Computed values

We ran rVV10 on V3Te2 in No. 139 and found that its DOS within ~0.2 eV of E_F is 0.803 states/eV per atom, its modulus of rigidity (Hill average) is 25.91 GPa, its Hill-averaged Young's modulus is 67.76 GPa, its C11 is 155.3 GPa, its C12 is 68.40 GPa and its C13 is 19.30 GPa. We ran r2SCAN+SOC on Au2Pt in No. 12 and found that its DOS within ~0.2 eV of E_F is 0.491 states/eV per atom. We ran LDA on InTeS in No. 63 (pressurized to 4.5 GPa) and found that its DOS within ~0.2 eV of E_F is 0.219 states/eV per atom. We ran WC on Nb5C2N3 in No. 187 and found that its DOS within ~0.2 eV of E_F is 0.444 states/eV per atom. When Cu4PdSb in No. 216 (pressurized to 12 GPa) is calculated with HSE06, the DOS within ~0.2 eV of E_F is 0.326 states/eV per atom. When La2Ag2O5 in C2/m (-3% biaxial strain in the (100) plane) is calculated with MS0, the DOS within ~0.2 eV of E_F is 0.268 states/eV per atom. We ran HSE06 on MgZr3 in I4/mmm (remark: doubtful: the average over energy may be far from the value at the Fermi level itself, and can even change the other way) and found that its DOS within ~0.2 eV of E_F is 0.577 states/eV per atom. When Co4RhNb in No. 216 is calculated with LDA (VWN), the DOS within ~0.2 eV of E_F is 1.670 states/eV per atom, the electron spin polarization in an energy window around E_F is -62.08 % and the maximum local spin moment is 1.359 μB. As measured, unstrained FeAl (Pm-3m) has an ordered moment of 0 μB (for Fe). When iron monoaluminide in No. 74 (biaxial ε_∥ = +3%, (001) plane) is calculated with WC, the DOS within ~0.2 eV of E_F is 0.740 states/eV per atom, the Fermi-surface average of v_F is 3.147 10⁵ m/s, the electron spin polarization in an energy window around E_F is -47.45 % and the maximum local spin moment is 2.048 μB. We ran optB88-vdW on Co4NiTi in No. 216 and found that its DOS within ~0.2 eV of E_F is 1.616 states/eV per atom, its electron spin polarization in an energy window around E_F is -70.53 % and its maximum local spin moment is 1.334 μB. When PtNb in No. 51 is calculated with r2SCAN+SOC, the DOS within ~0.2 eV of E_F is 0.820 states/eV per atom and the Fermi-surface average of v_F is 4.072 10⁵ m/s. We ran LDA on Ti2GaC in R3m and found that its DOS within ~0.2 eV of E_F is 0.318 states/eV per atom and its Fermi-surface average of v_F is 4.441 10⁵ m/s.